First-principles data

1. Gd2CrSbO7 (space group Imma): PBE+U ΔEf -3.00 eV atom⁻¹
2. β-WSi2: PET-OMAD-S (machine-learned potential) ΔEf -0.39 eV atom⁻¹; vs experiment: WSi2 (C11 tetragonal, I4/mmm): formation enthalpy = -22 kcal/mol, or -0.318 eV/atom
3. trigonal Ag2 Co1 (space group No. 164): TPSS (remark: not the ground state; doubtful: it includes the strain energy of another functional's geometry) ΔEf 0.33 eV atom⁻¹
4. trigonal Cl1 Cu1 P1 Sb1 (space group No. 156): MACE-MPA-0+D3(BJ) (machine-learned potential) ΔEf -0.22 eV atom⁻¹
5. tetragonal Al5 Cu1 W2 (space group No. 123): PBEsol (remark: doubtful: it includes the strain energy of another functional's geometry) ΔEf -0.13 eV atom⁻¹
6. orthorhombic O6 Pb2 Sb1 Ta1 (space group No. 25): vdW-DF-cx ΔEf -1.81 eV atom⁻¹
7. NaCl-type InSb: PET-OMat-S (machine-learned potential) ΔEf 0.04 eV atom⁻¹; vs experiment: InSb (F-43m): formation enthalpy = -34.1 kJ/mol (298 K, tin solution calorimetry)
8. orthorhombic Ge1 Si1 Ta2 (space group No. 47): r²SCAN ΔEf -0.12 eV atom⁻¹
9. trigonal B1 Ga1 Sb2 (space group No. 156): LDA ΔEf 0.31 eV atom⁻¹
10. cubic Ca1 O6 Sr1 Ti1 Zr1 (space group No. 216): MACE-MPA-0 (machine-learned potential) ΔEf -3.27 eV atom⁻¹
11. monoclinic In1 N2 Sc1 (space group No. 8): r²SCAN (remark: doubtful: it includes the strain energy of another functional's geometry) ΔEf -1.02 eV atom⁻¹
12. tetragonal Cd1 Se5 Zn4 (space group No. 119): PBE ΔEf -0.68 eV atom⁻¹
13. orthorhombic Nb1 Si6 W2 (space group No. 21): revTPSS (remark: doubtful: it includes the strain energy of another functional's geometry) ΔEf -0.52 eV atom⁻¹
14. tetragonal Hf1 N2 Zr1 (space group No. 123): r2SCAN+rVV10 ΔEf -2.07 eV atom⁻¹
15. monoclinic Hf1 O8 Ti2 Zr1 (space group No. 8): PBE ΔEf -3.27 eV atom⁻¹
16. orthorhombic Mo3 S8 W1 (space group No. 25): PBE+D3(BJ) ΔEf -1.00 eV atom⁻¹
17. RbKCo2F8 (space group Pmmn): PBE+U ΔEf -2.57 eV atom⁻¹
18. InCl, sheet: LDA (remark: doubtful: it includes the strain energy of another functional's geometry) ΔEf -0.78 eV atom⁻¹
19. tetragonal Ba1 Hf2 O6 Sr1 (space group No. 123): LDA (remark: doubtful: it includes the strain energy of another functional's geometry) ΔEf -3.95 eV atom⁻¹
20. PtIr3Sn4 (space group R3): PET-OMat-S (machine-learned potential) ΔEf -0.15 eV atom⁻¹
21. rhombohedral B1 Ga2 N3 (space group No. 146): AM05 (remark: doubtful: it includes the strain energy of another functional's geometry) ΔEf -0.50 eV atom⁻¹
22. monoclinic Mg1 O6 Sn5 (space group No. 8): LDA (remark: doubtful: it includes the strain energy of another functional's geometry) ΔEf -1.67 eV atom⁻¹
23. NbSnTe4 (space group P3m1): rVV10 ΔEf -0.14 eV atom⁻¹
24. TiTaGe2 (space group P4/mmm): PBE ΔEf -0.16 eV atom⁻¹